{"compound": "ZrNbC2", "space_group": "R-3m", "method": "DFT (r2SCAN)", "remark": "metallic, and in good metals electrons carry most of the heat", "electronic thermal conductivity by Wiedemann Franz at 300 K [W/(m K)]": 32, "bulk over shear modulus": 1.37, "longitudinal sound speed [km/s]": 8.65, "transverse sound speed [km/s]": 5.26, "mean sound speed [km/s]": 5.81, "Debye temperature [K]": 753, "minimum lattice thermal conductivity [W/(m K)]": 2.0}
{"compound": "rhombohedral Cu", "space_group": "R-3m", "method": "DFT (r2SCAN)", "remark": "metallic, and in good metals electrons carry most of the heat", "electronic thermal conductivity by Wiedemann Franz at 300 K [W/(m K)]": 380, "bulk over shear modulus": 2.86, "longitudinal sound speed [km/s]": 5.10, "transverse sound speed [km/s]": 2.49, "mean sound speed [km/s]": 2.80, "Debye temperature [K]": 370, "minimum lattice thermal conductivity [W/(m K)]": 1.1, "measured": "Cu (3-layer polytype, Fm-3m): Debye temperature 315 K (calorimetric, fitted where Cm = half of 3R); Cu (A1 (fcc), Fm-3m): transverse speed of sound 2320 m/s; Cu (Fm-3m): longitudinal speed of sound 4759 m/s (293 K), mean speed of sound 2.612 km/s (Debye average of CRC Handbook measured speeds)"}